Computed values

* ordered CdSe1.5S0.5 (P2_1): r2SCAN calculated Eg^dir 1.33 eV
* 1T-stannic sulfide: r2SCAN calculated Eg^dir 2.20 eV [experiment: smallest direct gap = 2.88 eV (CdI2 type, single crystal, forbidden direct transitions, optical absorption)]
* YTaRu4SnGe (P4/mmm): HSE06 calculated Eg^dir 0.57 eV
* selenium disulphide (P-3m1): HSE06+D3 calculated Eg^dir 1.39 eV, calculated band gap in the presence of spin-orbit coupling 1.02 eV, crystal density 4.00 g/cm^3, energy relative to competing phases 366 meV/atom
* ordered Ga0.5Al1.5O3 (R3): HSE06 calculated Eg^dir 6.96 eV, calculated band gap in the presence of spin-orbit coupling 6.88 eV, crystal density 4.68 g/cm^3, energy relative to competing phases 13 meV/atom [experiment: Ga0.5Al1.5O3 (alloy, R-3c): band gap = 7.88 eV (film, XPS energy-loss onset)]
* BiP2O6 (Ccce): HSE06 calculated Eg^dir 4.13 eV
* BeFeF4 (Cmcm): HSE06 calculated Eg^dir 4.32 eV
* La4In2O9 (P21/c): HSE06 calculated Eg^dir 4.04 eV
* InPS (P213): HSE06 calculated Eg^dir 1.62 eV, calculated band gap in the presence of spin-orbit coupling 1.29 eV
* high-pressure orthorhombic tungsten(IV) oxide: r2SCAN calculated Eg^dir 0.85 eV
* cristobalite-type BPO4 (I-4): HSE06 calculated Eg^dir 9.63 eV, crystal density 2.73 g/cm^3, energy relative to competing phases -195 meV/atom [experiment: density = 2.802 g/cm³ (high-cristobalite type, X-ray density)]
* silver vanadium trioxide (R3c): HSE06 calculated Eg^dir 2.92 eV